CrTiMoN3 in P3m1, No. 156 by GGA-PBE => total magnetic moment per atom 0.4 μ_B/atom
Ba2ZrSnO6 in Fm-3m, No. 225, at 6 GPa by GGA-PBEsol => average volume per atom 14 Å^3/atom
SnOHCl in Pmm2, on the lattice of TiOHCl by GGA-PBE => average nearest-neighbor distance ⟨d_NN⟩ 1.606 Å, ⟨d_NN⟩ (Sn site, 6-fold coordination) 2.478 Å
fluorite-type SnO2 in Fm-3m by GGA-PBEsol => calculated density 7.616 g/cm^3, average nearest-neighbor distance ⟨d_NN⟩ 2.202 Å, length of lattice vector a 5.084 Å, smallest separation between any tin atom and another atom 2.202 Å; vs experiment: SnO2 (cassiterite, P42/mnm): density 7 g/cm³ (synthetic)
Bi2Br3I3, 2D slab by HSE06@PBE => theoretical E_g 3.5 eV
PbGe in P63/mmc, No. 194 by PET-MAD-S 1.6 (machine-learned potential) (remark: doubtful: it relaxed to a cell whose proportions differ from the given one's by over 8%) => formation energy 0.4 eV atom⁻¹
BaAl2HfO6 in I-42m, No. 121 by r²SCAN => m_h* (harmonic average over directions) 1.023 m_e
Si2CGe in Cm, No. 8, -1% biaxial strain in the (001) plane by r²SCAN => DOS within ~0.2 eV of E_F 0.330 states/eV per atom
HfZr3Se8 in Amm2 by PBE0@PBE => theoretical E_g 1.7 eV
Sb2Te3 (antimony(III) telluride), 2D slab by HSEsol => electron affinity (EA) 4.4 eV
CdZnSSe in Pmc21, No. 26, +2.4% uniaxial strain along [010], other dimensions held by RPBE => theoretical smallest valence-to-conduction band gap at the same k-point 1.127 eV; vs experiment: Cd0.5Zn0.5S0.5Se0.5 (wurtzite, P63mc): band gap 2.45 eV (film, 300 K, optical transmission)
HfZrO4 (HZO) in I41/a, No. 88 by GGA-PBEsol => average volume per atom 11 Å^3/atom